First-principles data

1. Cd2HgO3 (C2/m, No. 12): hybrid DFT (HSE06) calculated Eg (direct) 1.56 eV
2. LiCuIn2Te4 (I-4): HSE06+D3 calculated Eg (direct) 1.79 eV, calculated band gap with SOC 1.51 eV, density ρ 5.65 g/cm3, energy above the lowest-energy combination of other phases 5 meV/atom
3. BrOTb (P4/nmm, No. 129): hybrid DFT (HSE06) (remark: 4f levels left out) calculated Eg (direct) 5.74 eV, calculated band gap with SOC 5.61 eV
4. CsHgSe3Y (Cmcm, No. 63): hybrid DFT (HSE06) calculated Eg (direct) 2.36 eV, calculated band gap with SOC 2.26 eV [measured: band gap 2.54 eV (orthorhombic, single crystal, (001) face, measured on (001) crystal face)]
5. AsO5RbSn (Pna21, No. 33): hybrid DFT (HSE06) calculated Eg (direct) 4.21 eV, calculated band gap with SOC 4.21 eV
6. langasite Ba3Fe3NbO14Si2: hybrid DFT (HSE06) calculated Eg (direct) 4.28 eV, density ρ 4.74 g/cm3, energy above the lowest-energy combination of other phases -8 meV/atom
7. Ba2Ga6O11 (Pnnm, No. 58): hybrid DFT (HSE06) calculated Eg (direct) 4.63 eV, density ρ 5.58 g/cm3, energy above the lowest-energy combination of other phases 1 meV/atom
8. InNbO4 (C2/m, No. 12): hybrid DFT (HSE06) calculated Eg (direct) 5.38 eV, calculated band gap with SOC 5.05 eV
9. Li2CdTiO4 (I-42m): hybrid DFT (HSE06) calculated Eg (direct) 5.35 eV, calculated band gap with SOC 4.54 eV, density ρ 4.13 g/cm3, energy above the lowest-energy combination of other phases 30 meV/atom
10. vysotskite (PdS) (P42/m): hybrid DFT (HSE06) calculated Eg (direct) 1.06 eV, calculated band gap with SOC 0.86 eV [measured: band gap 1.6 eV (approximate, n-type), band gap 1.6 eV]
11. beta-N4Si3: hybrid DFT (HSE06) calculated Eg (direct) 6.03 eV, density ρ 3.21 g/cm3, energy above the lowest-energy combination of other phases -511 meV/atom [measured: density 3.187 g/cm³ (β, theoretical density from lattice); N4Si3 (cubic spinel, Fd-3m): band gap 4.8 eV (powder, soft X-ray absorption and emission spectroscopy)]
12. AgScTe2 (P-3m1): hybrid DFT (HSE06) calculated Eg (direct) 1.68 eV, calculated band gap with SOC 0.54 eV
13. BaAlF5 (P212121): hybrid DFT (HSE06) calculated Eg (direct) 10.01 eV, calculated band gap with SOC 10.01 eV
14. pyrochlore Ca2O7Sb2: r2SCAN+rVV10 calculated Eg (direct) 0.65 eV
15. AlIn2P3 (I-4m2, No. 119): hybrid DFT (HSE06) calculated Eg (direct) 2.12 eV, calculated band gap with SOC 2.08 eV, density ρ 4.06 g/cm3, energy above the lowest-energy combination of other phases 16 meV/atom
16. B2CaGeO6 (R-3, No. 148): hybrid DFT (HSE06) calculated Eg (direct) 6.94 eV
17. cubic Ag3O4P: hybrid DFT (HSE06) calculated Eg (direct) 1.91 eV
18. Ag2S (Cmcm): DFT (r2SCAN) calculated Eg (direct) 1.60 eV [measured: Ag2S (P21/c): band gap 1.0 eV (diffuse reflectance spectroscopy)]
19. antifluorite K2O: r2SCAN+rVV10 calculated Eg (direct) 2.77 eV
20. Zr3N4 (C2/m), no spin: DFT (r2SCAN) calculated Eg (direct) 1.17 eV [measured: Zr3N4 (cubic (c-Zr3N4), I-43d): band gap 1.6 eV]
21. GeMn2Se4 olivine: hybrid DFT (HSE06) calculated Eg (direct) 1.40 eV, calculated band gap with SOC 1.33 eV
22. MnO4Pr (I41/amd, No. 141): hybrid DFT (HSE06) (remark: 4f levels left out) calculated Eg (direct) 3.36 eV
23. GdSbTe3 (R3m, No. 160): hybrid DFT (HSE06) calculated Eg (direct) 1.10 eV
24. tetragonal YOF (P4/nmm): hybrid DFT (HSE06) calculated Eg (direct) 6.92 eV [measured: YOF (R-3m): band gap 7.2 eV (powder)]